Calculated properties

Within DFT (PBE), tetragonal PtAu (P4/mmm) is found to have a V/N of 16.7 Å³/atom.
Experiment gives bulk Ag2O (Pn-3m) a band gap of 1.2 eV (300 K). The (111) surface plane of cubic Ag$_2$O (Pn-3m) (10.9 Å thin film) was studied in DFT (r2SCAN), where its calculated direct gap E$_g$,dir equals 0.570 eV.
Within PBE+D3(BJ), a sheet of ZnGa2P2I2 (remark: doubtful) is found to have an E$_{vac}$ − E$_{VBM}$ of 5.51 eV.
Within DFT (PBEsol), a Sb-on-Si substitution ($\mathrm{Sb_{Si}}$) (site 2 of 2) in orthorhombic TaTi$_3$Si$_4$ (Pmmm) (1 in every 16 substituted) is found to have an energy of substitution of 1.15 eV.
orthorhombic CoPdGe$_2$ (Pmn2$_1$) was studied in DFT (PBEsol), where its density of states N(E) averaged over approximately E$_F$ ± 0.2 eV equals 0.370 states/eV per atom.
Experimentally, MgZn2O3 (alloy, P63mc) has a band gap of 3.99 eV (film, optical transmission). Within DFT (PBEsol), MgZn2O3 (Imm2) is found to have a calculated max. energy gap near E$_F$ of 1.396 eV and a calculated E$_{LUMO}$ − E$_{HOMO}$ of 1.396 eV.
The (001) surface plane of sanmartinite (ZnWO$_4$) (10.0 Å thin film) was studied in DFT (PBEsol), where its calculated electronic band gap equals 3.04 eV.
trigonal Sc$_2$AlRu$_3$ (P-3m1) was studied in WC (remark: doubtful: it includes the strain energy of another functional's geometry), where its energy of mixing ΔE$_{mix}$ (reference states: ScRu and AlRu, both in space group Pm-3m) equals 12.88 meV/atom.
The (010) surface plane of orthorhombic TiIrO$_4$ (Cmmm) (9.8 Å thin film) was studied in DFT (PBE), where its specific surface energy equals 0.83 J m⁻².
Within WC, a neutral vacant Mg site ($\mathrm{Va_{Mg}}$) in ilmenite-type MgGeO$_3$ (R-3) (cell size N$_{atoms}$ = 40) is found to have a total spin magnetic moment of the cell of 2 μ_B and a maximum local spin moment of 0.301 μ_B.
Within DFT (PBE), a (010) film of Ba$_3$Al$_2$Si$_2$ (approx. thickness 10 Å, Ca instead of the outermost Ba) is found to have a WF of 2.83 eV.
Within PBEsol+D3, monoclinic ordered Sb$_2$Te$_{0.75}$Se$_{0.5}$S$_{1.75}$ (Pm) (remark: doubtful: it includes the strain energy of another functional's geometry) is found to have an E$_f$ of -0.26 eV atom⁻¹.
orthorhombic NaLiCrO$_4$ (Cmcm) was studied in PBE0, where its calculated electronic band gap equals 4.83 eV.
The (110) surface plane of orthorhombic W$_2$Mo (Cmme) (6.4 Å thin film) was studied in EAM (force field), where its specific surface energy equals 2.86 J m⁻².
Measurements on undoped ZnTe (F-43m) find a band gap of 2.26 eV (bulk). Within mBJ, a Se-on-Te substitution ($\mathrm{Se_{Te}}$) in cubic ZnTe (1 in every 16 substituted) is found to have a calculated max. energy gap near E$_F$ of 2.388 eV and a calculated E$_{LUMO}$ − E$_{HOMO}$ of 2.388 eV.
The (010) surface plane of orthorhombic TiSiO$_4$ (Cmmm) (12.7 Å thin film) was studied in DFT (PBE), where its mean nearest-neighbour (NN) spacing equals 1.825 Å, its height difference between the highest and lowest nuclei in the film equals 12.12 Å and its shortest interatomic distance d$_{min}$ equals 1.714 Å.
Within DFT (r2SCAN), the (11-20) surface plane of hexagonal ordered Ta$_{0.5}$Nb$_{0.5}$C (P-6m2) (5.5 Å thin film) is found to have a WF of 4.01 eV.
Sc (Fm-3m) was studied in r2SCAN+rVV10, where its density of states N(E) averaged over approximately E$_F$ ± 0.4 eV equals 1.788 states/eV per atom.
The (001) surface plane of orthorhombic NiFe (Cccm) (8.7 Å thin film) was studied in RPBE, where its calculated electronic band gap equals 0.00 eV.
cubic Cs$_2$GeCl$_6$ (Fm-3m) was studied in hybrid DFT (HSE06), where its calculated E$_{LUMO}$ − E$_{HOMO}$ equals 3.524 eV.
Within hybrid DFT (HSE06), a sheet of BiSbSeTe$_2$ is found to have a conduction band minimum below the vacuum level of 4.45 eV.
A C-on-N substitution ($\mathrm{C_{N}}$) (next to 4 Hf and 2 Ti) in orthorhombic HfTiN (Cmmm) (1 in every 8 substituted) was studied in DFT (PBE), where its cell parameter a equals 7.040 Å, its length of lattice vector b equals 7.564 Å, its c-axis length equals 3.165 Å, its average distance from the impurity site to the 6 nearest atoms equals 2.208 Å and its ΔV/V (per-atom volumes) equals 0.732 %.
Within DFT (PBEsol), the (001) surface of Na2Be2O3 (P21/c) (9.8 Å film) is found to have a conduction band minimum below the vacuum level of 1.61 eV.
A sheet of monoclinic TaWSe$_4$ (Cm) (2L) was studied in DFT (PBE), where its density of states N(E) averaged over approximately E$_F$ ± 0.2 eV equals 0.559 states/eV per atom.
Within DFT (r2SCAN), orthorhombic ordered Ta$_{0.5}$Nb$_{0.5}$N (Imm2) is found to have an E$_f$ of -1.34 eV atom⁻¹.
A sheet of trigonal ordered Ga$_{0.5}$Al$_{0.5}$Te (P3m1) (1-layer) was studied in MS2 (remark: doubtful), where its conduction band minimum below the vacuum level equals 3.28 eV.
The (110) surface plane of rock-salt CrN (Fm-3m) (4.3 Å thin film) was studied in WC (remark: not the ground state), where its magnetic moment equals 1.05 μ_B/atom.
Within DFT (PBEsol), orthorhombic ordered Hf$_{0.5}$Ti$_{0.5}$Si$_2$ (F222) (remark: doubtful: it includes the strain energy of another functional's geometry) is found to have an E$_f$ of -0.61 eV atom⁻¹.
The (010) surface plane of orthorhombic YScInN$_3$ (Imm2) (7.1 Å thin film) was studied in DFT (PBE), where its mean nearest-neighbour (NN) spacing equals 2.295 Å, its height difference between the highest and lowest nuclei in the film equals 4.722 Å and its shortest interatomic distance d$_{min}$ equals 2.228 Å.
Within DFT (PBE), trigonal KInBr$_2$ (P-3m1) is found to have a cell parameter a of 4.641 Å and a c-axis length of 8.098 Å.
cubic Cr$_3$Ga (Pm-3n) was studied in TPSS, where its density of states N(E) averaged over approximately E$_F$ ± 0.4 eV equals 0.662 states/eV per atom.
Within PBE0@PBE, rhombohedral LiSbSe$_2$ (R-3m) is found to have a calculated max. energy gap near E$_F$ of 1.583 eV and a calculated E$_{LUMO}$ − E$_{HOMO}$ of 1.583 eV.